Within PBEsol, Cl3HRb4 (P4/mmm) is found to have a cell volume per atom of 33.4 Å3/atom.
FeO6Sr2Ta (P4/mmm) was studied in PBEsol, where its net magnetization equals 0.35 μB/atom.
Within AM05, Mn3Ge (Pm-3m) is found to have a theoretical energy band gap of 0.00 eV. Experiment gives Mn3Ge (phase not stated) a band gap of 0 eV (a metal, no gap).
Within PBE+rVV10L, strontium titanate (P4mm) is found to have a cell volume per atom of 12.2 Å3/atom. As measured, SrTiO3 (Pm-3m) has a volume of 11.91 Å³/atom (diffraction).
hcp Sr (P63/mmc) was studied in LDA, where its lowest zone-centre optic mode frequency (negative when imaginary) equals 42.95 cm^-1.
GeO7SiY2 (Cm) (-3% uniaxial strain along [010], other dimensions held) was studied in HSEsol, where its theoretical energy band gap equals 6.21 eV.
Within PBEsol, Ba2Mn2OSb2 (P6_3/mmc) (on the lattice of Ba2Mn2Bi2O) is found to have a net magnetization of 1.39 μB/atom.
ordered Hf0.5Ti0.5IrSi2 (Pm) was studied in MACE-MPA-0 (machine-learned potential) (remark: doubtful: it relaxed to a cell whose proportions differ from the given one's by over 8%), where its cell volume per atom equals 14.8 Å3/atom.
CCo2Dy2Fe15 (C2/m) was studied in PBE, where its cell volume per atom equals 12.9 Å3/atom.
Within PBE, Zn2HfSnO6 (R3) (+1.6% biaxial strain in the (10-10) plane) is found to have a cell volume per atom of 12.1 Å3/atom.
Within optB88-vdW, TiSnSi2O8 (P3) (at 4 GPa) is found to have a me* of 2.77 m0.
CuLi2NaS2 (P-6m2) was studied in SevenNet-0 (machine-learned potential), where its formation enthalpy equals -0.74 eV/atom.
Within r2SCAN, C3CrMoTa (P3m1) (+2% biaxial strain in the (0001) plane) is found to have a density of states within about 0.2 eV of the Fermi energy of 0.452 states/eV per atom, a spin polarisation in the vicinity of the Fermi level of 13.85 % and a maximum atom-resolved spin moment of 2.049 Bohr magnetons.
ordered WS1.75Se0.25 (P3m1) (+1.6% biaxial strain in the (0001) plane) was studied in PET-OMat-S+D3(BJ) (machine-learned potential), where its E(ε) − E(0) equals 7.439 meV/atom and its mean in-plane stress (negative in compression) equals 4.074 GPa.
Within Tersoff (force field), SiGe (P63mc) (-4.5% biaxial strain in the (0001) plane) is found to have a cell volume per atom of 19.9 Å3/atom.
Co2CuNi (Pmm2) was studied in PBE, where its net magnetization equals 1.02 μB/atom.
Within PBE, CuH2KTe2 (Pm) is found to have a cell volume per atom of 27.8 Å3/atom.
Within r2SCAN, thorium germanate (I4_1/a) (-0.75% biaxial strain in the (001) plane) is found to have an E(ε) − E(0) of 1.430 meV/atom and a mean in-plane stress (negative in compression) of -2.402 GPa.
Within PBE, ordered SnS1.75Se0.25 (R3m) (+1% uniaxial strain along [0001]) is found to have a cell volume per atom of 25.0 Å3/atom.
As2Cd3InP (P-6m2) (on the lattice of Zn3InPAs2) was studied in PBE, where its theoretical energy band gap equals 0.00 eV.
CaO7Sr2V2 (I4/mmm) was studied in r2SCAN, where its net magnetization equals 0.00 μB/atom.
Within PBEsol, S4SnV (Cmmm) is found to have a largest Sn–ligand distance in the first coordination shell of 2.586 Å.
NbSe4W (P-6m2) (-4.5% uniaxial strain along [1-100]) was studied in SCAN, where its theoretical energy band gap equals 0.00 eV.
Within PBE, ordered Mg0.25Hg0.75S0.5Te0.5 (P3m1) is found to have a cell volume per atom of 30.7 Å3/atom.
CrMnO4 (Cmmm) (at 15 GPa) was studied in LDA, where its theoretical energy band gap equals 0.00 eV.
Within PET-OMat-S (machine-learned potential), MgCoO2 (Pmn21) (remark: without LO-TO splitting) is found to have a highest phonon wavenumber at q = 0 (without LO–TO splitting) of 523 cm^-1.
Within MACE-MPA-0 (machine-learned potential), BeZn3Te4 (Cm) (Cm order with 46% unlike pairs) is found to have an energy relative to the Cm ordering with 42% unlike pairs of -4.206 meV/atom.
CrFeBSb (Pmn21) was studied in PBE, where its formation enthalpy equals 0.23 eV/atom.
Heusler Au2InY (Fm-3m) was studied in PET-OMAD-S (machine-learned potential), where its lowest zone-centre optic mode frequency (negative when imaginary) equals 69.06 cm^-1.
stannite-type CZTSe was studied in PET-OMat-S (machine-learned potential), where its cell volume per atom equals 23.9 Å3/atom. Experiment gives it a volume of 22.93 Å³/atom (diffraction).
ordered Ga0.75Al0.25P0.75As0.25 (Cm) (+3% uniaxial strain along [010], other dimensions held) was studied in HSE06@PBE, where its theoretical energy band gap equals 1.98 eV.
Within PBEsol, AlIn2P3 (Cc) is found to have a me* of 0.14 m0.